[r2SCAN] Nd11Se8S8 (P-4): K0 = 69 GPa
[r2SCAN+U+rVV10] Sr2CuO2(O2) (P-1): ΔHf = -2.05 eV/atom
[a learned potential, on slabs that it relaxed and DFT didn't] AlZr8 (I4/mmm), face: (0 0 1): mean surface energy γ of the equilibrium morphology (slabs relaxed by ML force field, not by DFT) = 1.88 J m-2, surface area share of the dominant form in the equilibrium morphology (slabs relaxed by ML potential, not DFT) = 34 %, flatness of the equilibrium crystal shape from slabs relaxed with a machine-learning potential rather than DFT = 1, Wulff shape elongation (MLIP-relaxed slabs, no DFT relaxation) = 1, sphericity Ψ of the Wulff construction from slabs optimized with a machine-learned interatomic potential and not with DFT = 0.96, {001} contribution to the surface area of the equilibrium crystal shape (ECS), from slabs optimized with an ML potential rather than DFT = 10 %
[r2SCAN] Rh4LaCsSi4 (P4/mmm): density = 6.26 g cm⁻³, E_compound − E_competing phases = 60 meV per atom, cohesive energy = 5.35 eV/atom, N(EF) = 0.52 per eV per atom
[HSE06] SnZnP2 (P-4m2): calculated energy band gap = 1.29 eV; vs lab value: SnZnP2 (I-42d): band gap = 1.66 eV
[r2SCAN+U] MoO3 (P6_3): volume = 15.0 Å³/atom; vs lab value: MoO3 (Pnma): volume = 12.69 Å³/atom (diffraction)
[r2SCAN] CuYLi2P2 (P3m1): shear modulus = 66 GPa, modulus of elasticity = 157 GPa
[r2SCAN] TaSbO5 (P2_1/c): ΔHf = -2.25 eV/atom
[r2SCAN+rVV10] Ba4Sb2Te (Pnma), (100) surface plane (remark: perhaps lowered by a distortion): surface energy σ = 0.48 J m-2
[r2SCAN] CoSb2 (P2_1/c), (010) surface plane: surface energy σ = 0.85 J m-2
[r2SCAN+rVV10] ReLaB4 (Pbam), (110) surface plane: work function Φ = 2.90 eV
[r2SCAN+rVV10] Zn6HgO7 (C2): net magnetization = 0.00 μB per atom
[HSE06] Sr2Ca4OF10 (R-3m): calculated energy band gap = 6.37 eV
[r2SCAN] Tc3W (P6_3/mmc), (10-10) surface plane: work function Φ = 4.52 eV
[r2SCAN] Pt2CuB (Cmcm), (110) surface: work function Φ = 4.78 eV
[r2SCAN] Ge2Si (I4/mmm), (213) surface plane: work function Φ = 4.82 eV
[r2SCAN] IrReSi2 (Fm-3m), interstitial H (H_i): lattice volume expansion due to a single hydrogen interstitial = 4.5 Å³, ΔM_tot of the cell on adding one H atom = 0.00 μ_B
[an optimally tuned hybrid] Mg4N2S (Fd-3m): calculated energy band gap = 3.92 eV
[r2SCAN] Al3Ni2Mn (P-3m1): shear modulus = 56 GPa, modulus of elasticity = 148 GPa
[r2SCAN+U+rVV10] Fe10O11 (C2): net magnetization = 0.00 μB per atom
[r2SCAN] SnGeF8 (C2/m): volume = 13.2 Å³/atom
[r2SCAN] Al3Hf3N (Fd-3m): density = 9.41 g cm⁻³, E_compound − E_competing phases = 37 meV per atom, cohesive energy = 5.82 eV/atom, N(EF) = 0.41 per eV per atom
[r2SCAN+U] CsFeGe2O6 (I41/a), neutral O vacancy, O-rich: E_form = 3.34 eV
[r2SCAN] BaO (I4_1md), (110) surface plane: ionization potential (IP) = 3.07 eV; vs lab value: BaO (Fm-3m): ionisation energy = 5 eV (photoemission threshold)
[r2SCAN] La4Ti26N39 (C2/m), (001) surface: surface energy σ = 1.04 J m-2
[r2SCAN] Ru2FePa (I4/mmm): net magnetization = 0.83 μB per atom
[r2SCAN] ZrTaGa4 (C2/m): ΔHf = -0.40 eV/atom
[r2SCAN] Ni2Cu7Be8Sn (P4/nmm): volume = 10.6 Å³/atom
[r2SCAN] Al7GaSb8 (P3m1), (11-20) surface plane: surface energy σ = 0.61 J m-2
[r2SCAN+rVV10] PtGeTe (P213): calculated energy band gap = 0.39 eV
[r2SCAN] ReRu2Ir (Cmcm), (010) surface: surface energy σ = 3.25 J m-2
[r2SCAN+rVV10] Cd7B2F8S6 (P-4), (001) surface plane (remark: the crystal distorts in a learned potential): ionisation potential from a semi-local functional = 9.99 eV, electron affinity χ from a semilocal functional = 8.19 eV